DFT results

formula & symmetry & case & functional & remark & result & measured \\
\hline
LaMo$_2$N$_6$Y & Pm & - & mTASK & - & computed min. direct gap 1.851 eV & - \\
HfTiO4 & Pmc21 & - & SCAN0 & - & computed min. direct gap 5.789 eV & - \\
InAl3P2Sb2 & P-4m2 & on the lattice of InGa3P2Sb2 & evGW0@PBEsol & - & computed min. direct gap 1.762 eV & - \\
Ba4Te3Se & Pm-3m & - & HSE06 & - & computed min. direct gap 2.415 eV & - \\
Al$_2$PSb & R3m & - & r²SCAN & - & computed min. direct gap 0.953 eV & - \\
Al$_4$As$_4$Ga$_2$NP & Cm & +3% shear, axes [001] and [010] & HSE06 & - & computed min. direct gap 1.065 eV; strain energy 3.158 meV/atom; tangential stress 1.689 GPa & - \\
CaSe$_3$Sr$_2$ & P-3m1 & - & PBEsol & - & computed min. direct gap 2.664 eV & - \\
FH & Cmc2$_1$ & under 1 GPa pressure & LDA & doubtful & computed min. direct gap 8.118 eV & - \\
C$_2$MgNa$_2$O$_6$ & R-3m & - & revM11 & - & computed min. direct gap 11.04 eV & - \\
Cd$_2$PbSTe$_2$ & P3m1 & - & HSE06 & - & computed min. direct gap 2.018 eV & - \\
Au$_2$K$_3$RbSb$_2$ & Pm & - & HSE06 & - & computed min. direct gap 1.583 eV & - \\
wurtzite InSb & - & +0.75% strain applied along the [0001] axis & HSE06 & - & computed min. direct gap 0.290 eV; strain energy 0.484 meV/atom; longitudinal stress in uniaxial tension (+) or compression (−) 0.654 GPa & unstrained InSb (zincblende, F-43m): band gap 0.17 eV (300 K) \\
delafossite CuLaO$_2$ & - & +2.4% (0001) biaxial strain, out-of-plane dimension fixed & DD-r2SCANH & - & computed min. direct gap 4.776 eV & - \\
wurtzite CdO & - & +2% strain applied along the [1-100] axis & HSE06 & - & computed min. direct gap 0.871 eV & CdO (Fm-3m): smallest direct gap 2.26 eV (polycrystal, optical, degenerate n-type, annealed at 900 C, Burstein shifted, photocurrent spectroscopy) \\
tungstenite (S$_2$W) & P6$_3$/mmc & - & r2SCAN+rVV10 & - & computed min. direct gap 1.896 eV & smallest direct gap 1.97 eV (spectroscopic ellipsometry) \\
AgF$_6$PbRb & P312 & at the lattice parameters of CsAgPbF$_6$ & BEEF-vdW & - & computed min. direct gap 1.324 eV & - \\
BaBiFSr & P4/nmm & - & HSE06 & - & computed min. direct gap 1.326 eV & - \\
InSe & C2/m & +1.5% isotropic strain within the (100) plane & optB88-vdW & doubtful: it relaxed to a cell whose proportions differ from the given one's by over 8% & computed min. direct gap 0.970 eV & unstrained InSe (rhombohedral, R3m): smallest direct gap 1.35 eV \\
AgBO$_4$Sn & I-4 & - & r²SCAN & - & computed min. direct gap 1.569 eV & - \\
Au2BrI & P-421m & at 2 GPa & HSE06+D3(BJ) & - & computed min. direct gap 2.427 eV & - \\
CSc$_2$Se & P6$_3$/mmc & at the lattice parameters of Y$_2$CSe & r2SCAN+D3(BJ)-ATM+SOC & doubtful: the gap is so narrow that the bands may be crossed or inverted & computed min. direct gap 1.095 eV & - \\
BeCdSe$_4$Zn$_2$ & P-42m & - & PBEsol & - & computed min. direct gap 1.383 eV & - \\
AsCs$_2$Li$_4$Sb & Pmm2 & - & HSEsol+SOC & - & computed min. direct gap 1.244 eV; VRH shear modulus G 11.49 GPa; isotropic Young's modulus in the Voigt–Reuss–Hill (VRH) scheme 28.68 GPa; Poisson's ratio (Hill) 0.248; polycrystalline longitudinal sound velocity 3.088 km/s; transverse wave speed c$_T$ in a polycrystalline solid 1.789 km/s & - \\
Hg$_3$S$_2$Se & Cmc2$_1$ & at the lattice parameters of Cd$_3$S$_2$Se & HSE06 & - & computed min. direct gap 0.321 eV & - \\
InAlPAs & Pmm2 & -3.6% biaxial strain in the (010) plane, other dimensions held & HSE06 & - & computed min. direct gap 1.870 eV & - \\
Cs$_3$PS$_3$ & R3m & -1.5% strain applied along the [1-100] axis & LDA & - & computed min. direct gap 2.312 eV & - \\
Hf$_2$O$_8$TiZr & Imm2 & - & DD-RSH-CAM & - & computed min. direct gap 5.455 eV & - \\
scheelite-type BaWO4 & I41/a & - & LDA & - & computed min. direct gap 4.784 eV & - \\
Si$_3$Sn & Pmmn & -4.5% strain applied along the [010] axis & HSE06 & - & computed min. direct gap 0.758 eV & - \\
lucabindiite (As$_4$ClKO$_6$) & - & - & PBEsol+D3(BJ) & - & computed min. direct gap 3.324 eV & - \\
NaSnH & P21/m & - & HSE06 & - & computed min. direct gap 0.339 eV & - \\
AuCuRb$_2$Se$_2$ & C2/m & - & PBEsol & - & computed min. direct gap 1.357 eV & - \\